C22H24Te4 (space group P-1) | rVV10 | min. optical phonon freq. at Γ (imag. as negative): 12.18 cm^-1
Pt3AuCd4 (space group P4/mmm, #123) | r²SCAN | mean nearest-neighbour (NN) spacing: 2.863 Å | a-axis length: 2.996 Å | average of the 12 shortest interatomic distances from the Cd site: 2.921 Å
In3Al2GaN5As (space group Cm, #8), -1.5% axial strain in the [010] direction | LAK | density of electronic states g(E) within roughly 0.4 eV on either side of the Fermi level: 0.075 states/eV per atom
InGaAl2P2SbAs (space group Cm, #8) | r²SCAN | average volume per atom: 24.3 Å³/atom
Be4FePb (space group F-43m, #216) | BEEF-vdW | average volume per atom: 10.9 Å³/atom
antifluorite dipotassium hexachlororhenate, +3% [001] uniaxial strain, lateral dimensions fixed | HSE (remark: not the ground state) | mean nearest-neighbour (NN) spacing: 2.620 Å | min. K–1NN distance: 3.540 Å | distance from K to its farthest first-shell neighbor: 3.590 Å
dicobalt boride (space group Pnma, #62) | SevenNet-l3i5 (machine-learned potential) (remark: doubtful: it relaxed to a cell whose proportions differ from the given one's by over 8%; without LO-TO splitting) | highest optical phonon frequency at Γ: 612 cm^-1
MgGa2SnN4 (space group Pmm2, #25), fixed MgSc2SnN4 cell | HSE | theoretical minimum direct band gap: 1.316 eV
Ti2VTe4 (space group P-1, #2), +2.4% biaxial strain parallel to (001) | GGA-PBEsol | a-axis length: 3.789 Å | lattice parameter b: 6.966 Å | lattice parameter c: 7.263 Å | mass per unit volume: 6.717 g/cm^3 | mean nearest-neighbour (NN) spacing: 2.716 Å | min. Ti–1NN distance: 2.698 Å
Nb2VCr (space group P4/mmm, #123) | GGA-PBEsol | Debye temperature (elastic): 263.6 K
Ta3GaC2 (space group P6_3/mmc, #194) | RPA@r2SCAN | E_f: -0.67 eV atom⁻¹
TiVS4 (space group P-3m1, #164), fixed HfVS4 cell | rVV10 | net magnetization: 0.17 μB/atom
Y2NiO4 (space group Cmce) | PBE+U | E_f: -3.08 eV atom⁻¹
HfNi3Si4 (space group Pm, #6), -4.5% biaxial strain parallel to (010) | GGA-PBEsol | average volume per atom: 13.0 Å³/atom
GaAlTe3 (space group Cmc2_1, #36) | LDA | electron band mass: 0.25 mₑ
WO3 (space group P4/nmm) | TPSS | average volume per atom: 14.2 Å³/atom; vs experimental value: volume = 13.83 Å³/atom (diffraction)
PbVO3 (space group P4/mmm) | PET-OMAD-S (machine-learned potential) | bulk elastic modulus: 195 GPa
ZrSeTe (space group C2/m, #12) | rVV10 | mass per unit volume: 5.669 g/cm^3 | mean nearest-neighbour (NN) spacing: 2.795 Å | a-axis length: 14.62 Å | lattice parameter b: 3.893 Å | lattice parameter c: 6.780 Å | conventional unit cell angle β: 115.3 °
V5InC2 (space group Immm, #71) | r²SCAN | mass per unit volume: 6.796 g/cm^3 | mean nearest-neighbour (NN) spacing: 2.183 Å | a-axis length: 3.103 Å | lattice parameter b: 5.559 Å | lattice parameter c: 11.15 Å | average of the 12 shortest interatomic distances from the In site: 2.823 Å
Si6S5 (space group C2/m, #12) | GGA-PBEsol | density of electronic states g(E) within roughly 0.4 eV on either side of the Fermi level: 0.313 states/eV per atom
Ge2N2O (space group Cmc2_1, #36), +1.5% axial strain in the [100] direction | PBE0 | theoretical band gap: 5.13 eV
Zr5Se3S (space group Cm, #8) | MACE-MPA-0 (machine-learned potential) | Voigt–Reuss–Hill shear modulus: 39.07 GPa | VRH-averaged elastic modulus E: 101.1 GPa | Poisson's ratio from the Hill-averaged bulk and shear moduli: 0.294 | v_L (polycrystal): 4.690 km s⁻¹ | v_t (polycrystal): 2.532 km s⁻¹ | Debye temperature (elastic): 300.5 K
ZrV2Te4 (space group Cm) | r²SCAN (remark: doubtful: the gap is so narrow that the bands may be crossed or inverted) | theoretical minimum direct band gap: 0.189 eV
scandium dioxide (space group Fm-3m, #225) | r²SCAN | E_f: -2.75 eV atom⁻¹